First-principles data

- La2BiSb3 (Aem2), -3% biaxial strain in the (001) plane: PET-MAD-S 1.6 (machine-learned potential) mean atomic volume 30.2 Å^3/atom
- In4Ga2P3Sb3 (Cm), -0.8% biaxial strain in the (001) plane: LDA mean atomic volume 26.9 Å^3/atom
- tetragonal MoCSi (I4mm), +1.6% biaxial strain parallel to (001): r2SCAN mean atomic volume 12.9 Å^3/atom
- triclinic Sb4SeTe5 (P1), +1% biaxial strain parallel to (010): PBE+D3(BJ) (remark: doubtful: it relaxed to a cell whose proportions differ from the given one's by over 8%) mean atomic volume 30.9 Å^3/atom
- InScN2 (P3m1), P3m1 order with 38% unlike pairs: r2SCAN mean atomic volume 14.9 Å^3/atom
- monoclinic ZnC2Se2 (Pc): PET-MAD-S 1.6 (machine-learned potential) mean atomic volume 15.7 Å^3/atom
- HgZnTe2 (P3m1), -0.75% biaxial strain in the (0001) plane: PET-OMAD-S (machine-learned potential) mean atomic volume 30.9 Å^3/atom
- orthorhombic TiZr2Ta5Si4 (Cmm2), -3% [010] uniaxial strain: PET-MAD-S 1.6 (machine-learned potential) mean atomic volume 16.4 Å^3/atom
- rhombohedral Mn2OS (R-3m), spin-restricted: PBEsol mean atomic volume 9.5 Å^3/atom
- cubic BaSrTiSnO6 (F-43m), -4.5% biaxial strain parallel to (001): rigid-ion Morse (force field) mean atomic volume 12.5 Å^3/atom
- monoclinic Al2B4N5Sb (Cm): rev-vdW-DF2 (remark: doubtful: the cells may differ in a second way, such as a distortion that only some of them made, so their differences needn't come from the stated change) mean atomic volume 9.9 Å^3/atom
- monoclinic Ti8Si5Ge3 (Cm), at 2 GPa: PBE mean atomic volume 15.3 Å^3/atom
- K6MnSe4 (P63mc), spins ferromagnetic: PBEsol mean atomic volume 31.9 Å^3/atom [experimental value: K6MnSe4 (P63mc): volume 32.69 Å³/atom (diffraction)]
- orthorhombic GeAs2STe3 (Imm2), at 3 GPa: LDA mean atomic volume 24.4 Å^3/atom
- tetragonal Cu3AsSe4 (I-42m), -1.5% [100] uniaxial strain: r2SCAN mean atomic volume 21.3 Å^3/atom
- KLaZr2Se6 (P4/mmm), at 1.5 GPa: PET-OMat-S (machine-learned potential) mean atomic volume 28.0 Å^3/atom
- cubic In4AsN3 (P-43m): LDA mean atomic volume 17.9 Å^3/atom
- orthorhombic GeSiO4 (Cmmm): PET-MAD-S 1.6+D3(BJ) (machine-learned potential) mean atomic volume 8.5 Å^3/atom
- LiInO2 (P4/mmm), at 20 GPa: rev-vdW-DF2 mean atomic volume 9.3 Å^3/atom
- cubic CuMg (Pm-3m): PBEsol mean atomic volume 15.1 Å^3/atom
- rhombohedral zinc metastannate (R32), +1.2% biaxial strain parallel to (0001): PBE mean atomic volume 12.1 Å^3/atom
- orthorhombic InGaTe2 (I222), -1% biaxial strain parallel to (100): WC mean atomic volume 28.9 Å^3/atom
- monoclinic InCu7O4 (C2/m), +1.5% biaxial strain parallel to (001): PBE mean atomic volume 14.9 Å^3/atom
- orthorhombic TiAlNb5Ru7 (Amm2), +3% [010] uniaxial strain: PET-OMAD-S (machine-learned potential) mean atomic volume 15.1 Å^3/atom